Simulation summary

| Crystal | Space group | System | Theory | Remark | Result | measured |
|---|---|---|---|---|---|---|
| trigonal S | P3<sub>2</sub>21, no. 154 | (11-20) biaxial strain, ε = +4.5% | TASK | - | calculated energy gap 2.29 eV | unstrained S (orthorhombic, Fddd): band gap 2.6 eV |
| rhombohedral CuScSO | R3m, no. 160 | - | PBEsol | - | ΔH<sub>f</sub> -1.76 eV per atom | - |
| rhombohedral ordered Cd<sub>0.6</sub>Zn<sub>0.4</sub>Te | R3m, no. 160 | - | SevenNet-l3i5 (machine-learned potential) | - | elastic stiffness constant C<sub>44</sub> 12.36 GPa; isotropic Poisson ratio (VRH) 0.329; longitudinal acoustic velocity (polycrystalline average) 3.206 km s⁻¹; speed of sound (shear waves, polycrystal) 1.617 km s⁻¹; Debye temperature derived from elastic moduli 167.3 K | - |
| orthorhombic Sn<sub>2</sub>Cu<sub>5</sub>Ni | Pmm2, no. 25 | using the AgCu<sub>5</sub>Sn<sub>2</sub> cell parameters | TPSS | - | density of states within about 0.2 eV of the Fermi energy 0.387 states/eV per atom | - |
| monoclinic Cu<sub>6</sub>AgNi | P2/m, no. 10 | - | EAM (force field) | without LO-TO splitting | ω<sub>max</sub>(Γ) 269 cm^-1 | - |
| orthorhombic BrI | Cmcm, no. 63 | (001) biaxial strain, ε = -1% | optPBE-vdW | doubtful: it relaxed to a cell whose proportions differ from the given one's by over 8% | electron effective mass 0.86 m₀ | - |
| K5AuAs2 | R-3m | - | r2SCAN | - | K<sub>0</sub> 21 GPa | - |
| monoclinic ordered Cd<sub>2</sub>Sn<sub>0.5</sub>Si<sub>0.5</sub>O<sub>4</sub> | P2/m, no. 10 | 4.5 GPa | r2SCAN | - | electron effective mass 0.21 m₀ | - |
| L12 MnPt3 | Pm-3m | - | SevenNet-l3i5 (machine-learned potential) | - | average volume per atom 15.2 Å³/atom | volume 14.83 Å³/atom (diffraction) |
| tetragonal Pd<sub>12</sub>WMg<sub>3</sub> | P4/mmm, no. 123 | - | EAM (force field) | - | elastic stiffness constant C<sub>44</sub> 49.71 GPa; isotropic Poisson ratio (VRH) 0.392; longitudinal acoustic velocity (polycrystalline average) 4.132 km s⁻¹; speed of sound (shear waves, polycrystal) 1.739 km s⁻¹; Debye temperature derived from elastic moduli 232.1 K | - |
| orthorhombic ordered Ir<sub>2</sub>Si<sub>0.5</sub>Ge<sub>0.5</sub> | Pmn2<sub>1</sub>, no. 31 | - | PBEsol | - | ΔH<sub>f</sub> -0.30 eV per atom | - |
| rhombohedral ordered RhSbSe<sub>0.25</sub>S<sub>0.75</sub> | R3, no. 146 | - | SevenNet-0 (machine-learned potential) | without LO-TO splitting | ω<sub>max</sub>(Γ) 268 cm^-1 | - |